Crystal	Space group	Case	Method	Theoretical energy band gap [eV]	expt.
BN	P-6m2	sheet, 3 layers	HSE06@PBE	5.73	BN (P-6m2): optical gap = 5.83 eV (film, 1 layer, UV-vis absorption)
HfTiO4	Pmn21	(100) surface, 7.8 Å film	TPSS	4.05	HfTiO4 (orthorhombic, Pbcn): optical gap = 3.42 eV (film, as deposited, indirect allowed transition, XPS Hf:Ti 0.48:0.52, optical absorption)